Calculations on AgSn2BrCl4 [C2/m, no. 12] with r2SCAN+rVV10 shifted to the HSE06 gap yield a long-wavelength refractive index of 2.35, an ε_inf of 5.55, a refractive index at 589 nm of 2.49, a birefringence Δn at long wavelengths of 0.181, a birefringence at 589 nm of 0.218 and a constringence of 13.

Calculations on AlRhO2 [P6_3/mmc, no. 194] with r²SCAN yield an Al 3p partial density of states at the Fermi level per eV per Al atom of 0.007, a Rh 4d partial density of states at the Fermi level per eV per Rh atom of 1.59 and an O 2p partial density of states at the Fermi level per eV per O atom of 0.082.

Calculations on MgFeVMo3O14 [P2_1, no. 4] with r2SCAN+U yield a principal EFG component V_zz at the Mg site of 0.23 ×10²¹ V/m², a η_Q(Mg) of 0.60, a modulus of the magnesium nuclear quadrupole coupling e²Qq/h of 1.12 MHz, a highest Mg NQR frequency of 0.317 MHz, a principal EFG component V_zz at the Fe site of -2.24 ×10²¹ V/m² and a η_Q(Fe) of 0.72.

Calculations on SrFeN2 [P-1, no. 2] with r2SCAN shifted to the HSE06 gap yield a long-wavelength refractive index of 3.48, an ε_inf of 12.1, a refractive index at 589 nm of 3.01, a birefringence Δn at long wavelengths of 0.925, a birefringence at 589 nm of 1.064 and a direct optical absorption onset E_onset at 1 μm⁻¹ of 1.10 eV.

Calculations on Tl2BiU3O12 [R-3m, no. 166] with r²SCAN yield a mean atomic volume of 20.0 Å^3/atom.

Calculations on Ba3Ta2N5F2 [I4/mmm, no. 139] with r²SCAN yield an intraband plasma frequency of 2.16 eV, an RMS Fermi velocity of 3.98 ×10⁵ m/s, an electrical resistivity times electron MFP of 46.5 ×10⁻¹⁶ Ω m², a smallest principal plasma frequency of 0.06 eV, a ħω_p (max) of 2.64 eV and a ρλ along the most favorable axis of 31.0 ×10⁻¹⁶ Ω m².

With r²SCAN, we obtain for double perovskite Ca2AlTaO6 an n-type DOS effective mass of 2.1 m_e, an effective DOS N_c (T = 300 K) of 7.6e+19 per cm³, an energy of the next conduction band above the lowest one of 0.01 eV, a valence-band hole effective mass of 4.0 m_e, a hole density-of-states effective mass of 11 m_e and an effective density of states in the valence band at 300 K of 8.7e+20 per cm³.

With r2SCAN+rVV10, we obtain for CsHgBr3 [C2/c] a convex hull distance ΔE_hull of 0.0 meV/atom, a cohesive energy of the solid of 2.38 eV/atom, a ρ of 5.29 g/cc and a formation energy with SOC of -1.183 eV/atom.

With r2SCAN+rVV10 shifted to the HSE06 gap, we obtain for GdHIF [R-3m, no. 166] a direct optical absorption onset E_onset at 1 μm⁻¹ of 4.49 eV, a calculated onset–gap separation (E_onset − E_gap) of 0.12 eV, a direct optical absorption onset E_onset at 10 μm⁻¹ of 5.03 eV, a 589 nm absorption coefficient due to k-conserving transitions of 0.00 per μm and a η_max of an ideal 0.5 μm thick solar cell (direct transitions only) of 0.0 %.

With r²SCAN, we obtain for TbRhSi3 [I4mm, no. 107] a reflectivity for light of wavelength 450 nm of 54 %, a reflectivity for light of wavelength 550 nm of 54 %, a reflectivity for light of wavelength 633 nm of 56 % and a reflectivity for light of wavelength 650 nm of 57 %.

With r²SCAN, we obtain for half-Heusler LiInSn an In 5s partial density of states at the Fermi level per eV per In atom of 0.014, an In 5p partial density of states at the Fermi level per eV per In atom of 0.027, a Sn 5s partial density of states at the Fermi level per eV per Sn atom of 0.013 and a Sn 5p partial density of states at the Fermi level per eV per Sn atom of 0.057.

With HSE06, we obtain for FeGe2O4 [P4_122, no. 91] a calculated energy gap of 2.50 eV.

With r²SCAN, we obtain for lithium neodymium tetraphosphate [C2/c, no. 15] a mean atomic volume of 12.8 Å^3/atom. Measurements on LiNdP4O12 (C2/c) find a volume of 12.70 Å³/atom (diffraction).

Calculations on Mg2Pd2Zn [Immm, no. 71] with r²SCAN yield a density of states at the Fermi level of 0.30 per eV per atom.

With HSE06, we obtain for SrCa2VCl8 [P2/m, no. 10] a calculated energy gap of 4.34 eV.

Calculations on Sc8CTe3S3 [R-3m, no. 166] with r²SCAN yield a n(Te 5p) per atom summed over filled states of 4.7, a centroid of the occupied Te 5p PDOS (E_F = 0) of -3.99 eV, a n(S 3p) per atom summed over filled states of 4.7 and a centroid of the occupied S 3p PDOS (E_F = 0) of -5.60 eV.

With r²SCAN, we obtain for Sr5Zr3F22 [P2_12_12, no. 18] a n(Zr 4d) per atom summed over filled states of 1.4, a mean energy of the filled zirconium 4d states measured from the valence band edge of -3.05 eV, a n(F 2p) per atom summed over filled states of 5.6 and a mean energy of the filled fluorine 2p states measured from the valence band edge of -1.61 eV.

With r2SCAN+rVV10, we obtain for TbTeI [Pmmn, no. 59] (remark: 4f levels left out) a convex hull distance ΔE_hull of 4 meV/atom, a ρ of 6.00 g/cc and a formation energy with SOC of -1.632 eV/atom.

With r²SCAN, we obtain for Sr2Ag(BO3)2 [C2/m, no. 12] an energy offset ΔE to the next same-spin valence band of 0.67 eV.

With r²SCAN, we obtain for GdNi2GeSi [I4mm, no. 107] a modulus of the nickel nuclear quadrupole coupling e²Qq/h of 1.29 MHz, a highest Ni NQR frequency of 0.702 MHz, a principal EFG component V_zz at the Ge site of 6.24 ×10²¹ V/m², a η_Q(Ge) of 0.00, a modulus of the germanium nuclear quadrupole coupling e²Qq/h of 29.6 MHz and a highest Ge NQR frequency of 4.93 MHz.

With r²SCAN, we obtain for La2Cu4Ga3Si [P-4m2, no. 115] an incompressibility of 97 GPa.

With r2SCAN+SOC, we obtain for BaMg2As2 [I4/mmm, no. 139] a hole-band spin splitting of 0.00 meV, a spin-splitting coefficient α_VB of 0.00 eV Å, a spin-splitting energy ΔE (CB) of 0.00 meV and a spin-splitting parameter α of the conduction band of 0.00 eV Å.

With r²SCAN, we obtain for Hf2TiNiPd3As4 [Pm, no. 6] a density of states at the Fermi level with spin-orbit coupling of 0.09 per eV per atom.

With r2SCAN+U shifted to the HSE06 gap, we obtain for Sc3MoO6 [R-3, no. 148] an index of refraction at 589 nm for light polarized perpendicular to the c-axis of 2.20 and a refractive index at 589 nm for light polarized along c of 2.22.

Calculations on Rh2CuSb [I4/mmm] with r²SCAN yield a density of states at the Fermi level with spin-orbit coupling of 0.32 per eV per atom.

With r²SCAN, we obtain for VFeRhPd [P4mm, no. 99] a ΔE_f of -0.22 eV/atom.

With r²SCAN, we obtain for Au3GeSb2 [I4/mmm, no. 139] an Au 5d partial density of states at the Fermi level per eV per Au atom of 0.12, a Ge 4s partial density of states at the Fermi level per eV per Ge atom of 0.050, a Ge 4p partial density of states at the Fermi level per eV per Ge atom of 0.53, a Sb 5s partial density of states at the Fermi level per eV per Sb atom of 0.036 and a Sb 5p partial density of states at the Fermi level per eV per Sb atom of 0.67.

Calculations on La3Tc2O10 [C2/m, no. 12] with r²SCAN yield a principal EFG component V_zz at the Tc site of 5.51 ×10²¹ V/m², a η_Q(Tc) of 0.29, a modulus of the technetium nuclear quadrupole coupling e²Qq/h of 17.2 MHz and a highest Tc NQR frequency of 2.84 MHz.

With r²SCAN, we obtain for W2O3(PO4)2 [Pnnm] a ΔE(VB1–VB2) of 0.00 eV.

With r²SCAN, we obtain for Hf5TiFe6 [Immm, no. 71] a Hf 5d partial density of states at the Fermi level per eV per Hf atom of 0.20, a Ti 3d partial density of states at the Fermi level per eV per Ti atom of 0.27 and a Fe 3d partial density of states at the Fermi level per eV per Fe atom of 0.38.

Calculations on Hf4Zr2In3C3 [C2/c, no. 15] with r²SCAN yield a principal EFG component V_zz at the Zr site of 4.75 ×10²¹ V/m², a η_Q(Zr) of 0.03, a modulus of the zirconium nuclear quadrupole coupling e²Qq/h of 20.2 MHz and a highest Zr NQR frequency of 6.07 MHz.

With r²SCAN, we obtain for ScAgAuIn [F-43m, no. 216] a λ_dip (reflectance) of 410 nm and a reflectance at the local minimum of the reflection spectrum of 42 %.